Calculated properties

O8PtSn3 in Pmn2_1 / r2SCAN+rVV10 / mass that the first step gives off as O2: 1.6 %
Rb11SbTe4 in I4/m / HSE06+D3 / formation energy: -0.97 eV/atom
LiNPt2Zr3 in Fd-3m / r²SCAN / volume: 15.7 Å³/atom
B4Ba3In3N4Sn in P3m1 / r²SCAN / volume: 22.5 Å³/atom
Bi2CdS4 in Fd-3m / DD-RSH-CAM with spin-orbit coupling / calculated excess of the least direct gap over the band gap by DD-RSH-CAM: 0.70 eV
Be2O12Si5 in C2 / r²SCAN / shear modulus: 56 GPa / Young's modulus: 130 GPa
Au2Br2Cl28Na8Te5 in P-1 / r2SCAN+rVV10 / density: 3.26 g/cm³ / energy above competing phases: 33 meV/atom / cohesive energy: 2.72 eV/atom
Rb2B10O14(OH)4·H2O in P-1 / an optimally tuned hybrid (PBE-based) / tuned share of exact exchange at short range: 44.9 % / spread of the Wannier function that it's tuned on: 0.73 Å²
BeBr3Ga in P2_1/c / r²SCAN / density: 3.59 g/cm³ / energy above competing phases: 57 meV/atom / cohesive energy: 3.03 eV/atom
antifluorite K2O in Fm-3m / r²SCAN / volume: 21.5 Å³/atom [experimental value: volume = 22.22 Å³/atom (diffraction)]
Ba4BiPt2 in I-42d / r2SCAN+rVV10 / magnetic moment: 0.00 μB/atom
Ag8Sb6O19 in I23 / r²SCAN / formation energy: -1.03 eV/atom